Computed values

According to r2SCAN+D3(BJ), C$_{5}$H$_{7}$N$_{3}$O$_{3}$ [P2$_{1}$/c, No. 14] (pressurized to 4 GPa) has a theoretical band gap of 2.00 eV. At the r2SCAN meta-GGA level, ScAg$_{2}$O$_{4}$ [I4$_{1}$/a, No. 88] (+1.5% [001] uniaxial strain, lateral dimensions fixed) shows a theoretical band gap of 0.00 eV. According to GW (G₀W₀@PBEsol), Sn$_{3}$As$_{4}$ [P-43m, No. 215] (pressurized to 2 GPa) has a theoretical band gap of 0.87 eV. According to HSE06+D3(BJ), orthorhombic SiP has a theoretical band gap of 1.86 eV. In the lab, it shows a band gap of 1.71 eV. According to TASK, Lu$_{3}$O$_{8}$ [P-62m, No. 189] (constrained to the U$_{3}$O$_{8}$ lattice) has a theoretical band gap of 0.00 eV. At the HSE06 hybrid DFT level, Tl$_{2}$RbAsF$_{6}$ [Fm-3m, No. 225] shows a theoretical band gap of 3.61 eV. At the B3LYP level, LuSiO [R-3m, No. 166] (+3.38% [11-20]/[1-100] shear strain) shows a theoretical band gap of 1.73 eV. According to HSE06 hybrid DFT, NaBaAgHfS$_{4}$ [I-4, No. 82] has a theoretical band gap of 2.97 eV.